[PBEsol+D3] Ga4NP2As (space group P3m1): calculated band gap = 0.00 eV
[r2SCAN] Ni6ZnIn (space group P-6m2), spins ferromagnetic: calculated band gap = 0.00 eV
[r2SCAN] Pd-Cu compound Pd7Cu (space group I4/mmm), on the lattice of Ag7Cu: calculated band gap = 0.00 eV
[HSE06] In4BAs3Sb2 (space group Cm), +2% biaxial strain in the (001) plane: calculated band gap = 0.17 eV
[HSE06] Zn-Ni-Ag-Ga compound Zn4NiAgGa2 (space group P4/mmm): calculated band gap = 0.00 eV
[rSCAN] titanium selenide TiSe2 (space group Pbcn), on the lattice of PbSe2: calculated band gap = 0.61 eV; vs experimental value: unstrained TiSe2 (1T, normal state (1x1x1), P-3m1): band gap 0.07 eV (300 K, earlier equilibrium experiments)
[r2SCAN] Zr4TaGe3 (space group I4/mcm): calculated band gap = 0.00 eV
[HSE06] strontium tantalum oxide Sr2Ta2O7 (space group Cmc21), +1.5% uniaxial strain along [010]: calculated band gap = 4.37 eV; vs experimental value: unstrained Sr2Ta2O7 (Cmcm): band gap 4.6 eV (powder)
[HISS] SiSe2 (space group P63/mmc): calculated band gap = 0.00 eV; vs experimental value: SiSe2 (phase not stated): band gap 2.4 eV
[HSE06] Sr3Ga2Cu2O5Se2 (space group I4/mmm), +1% uniaxial strain along [100], other dimensions held: calculated band gap = 0.97 eV
[HSE06] ordered Si0.375Ge0.625 (space group R3m): calculated band gap = 0.98 eV
[rSCAN] yttrium rhodium silicide YRh4Si6 (space group I-42m): calculated band gap = 0.00 eV
[HSE06] tungsten tin carbide WSn4C5 (space group P3m1): calculated band gap = 0.00 eV
[rMGGAC] ordered Ga0.75Al0.25Se0.75S0.25 (space group P3m1), at 4.5 GPa: calculated band gap = 1.22 eV
[B3LYP] Ca2Li2STeF2 (space group P4mm): calculated band gap = 3.28 eV
[HSE06] rubidium potassium niobium oxide Rb2KNb3O9 (space group P3m1): calculated band gap = 4.10 eV
[HSE06] La2PtO4 (space group I4/mmm) (remark: doubtful): calculated band gap = 0.86 eV
[HSE12+SOC] ordered Hf1.5Zr3Ti1.5FeSe2 (space group P31m): calculated band gap = 0.00 eV
[DD-RSH-CAM] SrCdGeSe4 (space group Ama2): calculated band gap = 2.81 eV; vs experimental value: band gap 1.9 eV (orthorhombic)
[r2SCAN] lanthanum aluminum hafnium oxide LaAlHfO5 (space group C2/c): calculated band gap = 4.13 eV
[HSE06+D3(BJ)] GeSeTe (space group Immm), at 4.5 GPa: calculated band gap = 0.00 eV
[HSE06+D3(BJ)] Al3Se2S (space group P3m1), at 3 GPa: calculated band gap = 1.52 eV
[r2SCAN] vanadium gallium sulfide V4GaS8 (space group F-43m), +0.75% biaxial strain in the (001) plane: calculated band gap = 0.00 eV; vs experimental value: unstrained V4GaS8 (cubic lacunar spinel, F-43m): band gap 0.26 eV (single crystal, 300 K, infrared reflectivity)
[HSE06] Pt-Pd-Tl compound PtPd2Tl (space group P4/mmm), +1.6% biaxial strain in the (001) plane: calculated band gap = 0.00 eV
[r2SCAN+rVV10] C12H12N2Te2 (space group P-1), at 3 GPa: calculated band gap = 1.31 eV
[HSE06] beryllium manganese telluride BeMn3Te4 (space group P-4m2), +2.25% uniaxial strain along [110], other dimensions held (remark: doubtful: the k-points may have missed a band edge, or a crossing of bands): calculated band gap = 2.66 eV
[r2SCAN] Hf-Zr-Ga-Bi compound Hf3Zr3GaBi2 (space group P-62m), +3% biaxial strain in the (11-20) plane: calculated band gap = 0.00 eV
[rev-vdW-DF2] PtPdSe3S (space group Cm) (remark: doubtful: it relaxed to a cell whose proportions differ from the given one's by over 8%): calculated band gap = 0.00 eV
[HSE06] ordered Ge1.5Si0.5C3 (space group R3m): calculated band gap = 0.00 eV
[rev-vdW-DF2] gallium hydride Ga5H9 (space group I4mm): calculated band gap = 2.20 eV
[GW (G₀W₀@HSE06)] MgZn3Se2Te2 (space group Cmm2): calculated band gap = 2.55 eV
[PBEsol] Ba3RhC3N3 (space group P63/m), +1.6% uniaxial strain along [11-20], other dimensions held: calculated band gap = 0.49 eV